- layered Li2MnO3 (C2/m), -1.5% [100] uniaxial strain: PBEsol (remark: not the ground state) cell volume per atom 8.0 Å³/atom; vs observed: unstrained Li2MnO3 (C2/m): volume = 8.32 Å³/atom (diffraction)